First-principles data

As measured, MgTe (P63mc) has a volume of 32.42 Å³/atom (diffraction). zinc-blende MgTe was studied in GGA-PBE, where its mean atomic volume equals 34 Å³ per atom.
MnCo$_3$ [Pm$\bar{3}$m, #221] was studied in MEAM (force field), where its mean atomic volume equals 11 Å³ per atom.
Within GGA-PBEsol, Cd4Te3S [P-43m] is found to have a mean atomic volume of 32 Å³ per atom.
Within GGA-PBEsol, LaYN$_2$ [P4/mmm, #123] is found to have a mean atomic volume of 16 Å³ per atom.
Within MACE-MPA-0 (machine-learned potential), Cs$_3$SnPb$_2$Br$_9$ [P$\bar{3}$m1, #164] is found to have a mean atomic volume of 43 Å³ per atom.
LuPtIn [P$\bar{6}$2m, #189] was studied in GGA-PBE, where its mean atomic volume equals 21 Å³ per atom.
Within GGA-PBE, HfTiN [Cmmm] is found to have a mean atomic volume of 14 Å³ per atom.
ordered In0.25Al0.25Ga0.5As0.5Sb0.5 [Pm] was studied in GGA-PBEsol, where its mean atomic volume equals 27 Å³ per atom.
Within r²SCAN, D03 Cu$_3$Al is found to have a mean atomic volume of 12 Å³ per atom.
TiTaSi$_4$ [F222, #22] was studied in SevenNet-l3i5 (machine-learned potential), where its mean atomic volume equals 15 Å³ per atom.
Within vdW-DF-cx, BaSrHfTiO$_6$ [Pmmm, #47] is found to have a mean atomic volume of 13 Å³ per atom.
Within PET-OMat-S (machine-learned potential), Pd2PtCo3O6 [C2/m] is found to have a mean atomic volume of 10 Å³ per atom.
Within GGA-PBE, Ta$_3$CN$_2$ [Amm2, #38] is found to have a mean atomic volume of 12 Å³ per atom.
Experiment gives SrSnO3 (Pnma) a volume of 13.07 Å³/atom (diffraction). SrSnO3 [Imma] was studied in GGA-PBE, where its mean atomic volume equals 14 Å³ per atom.
CaCo$_2$As$_2$ [I4/mmm, #139] was studied in GGA-PBE, where its mean atomic volume equals 17 Å³ per atom.
Ca$_6$Ag$_6$SbAsP$_4$ [P$\bar{6}$, #174] was studied in r2SCAN+D3(BJ), where its mean atomic volume equals 21 Å³ per atom.
SnGeBi$_4$Te$_8$ [Cm, #8] was studied in PBE+D3(BJ), where its mean atomic volume equals 32 Å³ per atom.
As measured, FePt (P4/mmm) has a volume of 13.80 Å³/atom (diffraction). Within EAM (force field), fct FePt is found to have a mean atomic volume of 13 Å³ per atom.
Experimentally, LiZnP (F-43m) has a volume of 16.08 Å³/atom (diffraction). Within GGA-PBEsol, LiZnP [F-43m] is found to have a mean atomic volume of 15 Å³ per atom.
Mg$_4$SnPbP$_4$ [I$\bar{4}$2m, #121] was studied in r²SCAN, where its mean atomic volume equals 22 Å³ per atom.
Within rev-vdW-DF2, MoSeTe [P-3m1] is found to have a mean atomic volume of 23 Å³ per atom.
Within PET-OMat-S (machine-learned potential), NbReSi4 [C2/m] is found to have a mean atomic volume of 14 Å³ per atom.
Li2Sb2SeS3 [Pm] was studied in r²SCAN, where its mean atomic volume equals 23 Å³ per atom.
When Al (Fm-3m) is measured, the volume is 16.60 Å³/atom (diffraction). Within LAK, Al [Fm$\bar{3}$m, #225] is found to have a mean atomic volume of 16 Å³ per atom.